Compound; Symmetry; experiment; Method; Result
LiZn4As3; R-3m; -; DFT-PBE; net magnetization 0.00 Bohr magnetons per atom
SiN; Cmc21; SiN (phase not stated): density 3.17 g/cm³ (silicocyanogen, (Si2N2)x); DFT-r2SCAN; "theoretical density 2.78 g/cm3; formation energy ΔE_cp relative to the most competing phases 144 meV/atom; cohesive energy (E_coh) 5.71 eV per atom"
LiNiO2; C2/m; LiNiO2 (R-3m): band gap 0.4 eV (powder); DFT-r2SCAN; theoretical band-gap energy 0.16 eV
Tl5Fe3O7; P1; -; DFT-r2SCAN; "energy gain of noncollinear order over the lowest collinear state 5.7 meV per magnetic atom; non-collinear energy gain ΔE at fixed cell and atomic positions 3.3 meV per magnetic atom; energy lowering from the trial's own spin structure to the most stable one found, whether collinear or non-collinear 5.7 meV per magnetic atom; energy gain of the most stable spin configuration, collinear or otherwise, over ferromagnetic alignment 207 meV per magnetic atom"